DFT results

| crystal | space group | lab value | method | remark | V/N [Å³/atom] |
|---|---|---|---|---|---|
| PtNi2Cu3 | P3m1 | - | EAM (force field) | - | 11.9 |
| Pb2CdSn2S5 | R-3m | - | r2SCAN | - | 24.5 |
| BeHg5Te6 | Cm | - | PBEsol | - | 32.0 |
| FePbO3 | R-3 | - | LDA | doubtful | 13.5 |
| Pt2CuAl | P4/mmm | - | MACE-MPA-0 (machine-learned potential) | - | 14.1 |
| vacancy-ordered double perovskite rubidium hexabromopalladate | - | volume = 27.94 Å³/atom (diffraction) | r2SCAN+D3(BJ)-ATM | - | 31.0 |
| La4PS3 | I4/mmm | - | HSE06 | - | 25.7 |
| CsCl-type uranium arsenide | - | UAs (Fm-3m): volume = 23.96 Å³/atom (diffraction) | PBEsol | - | 20.5 |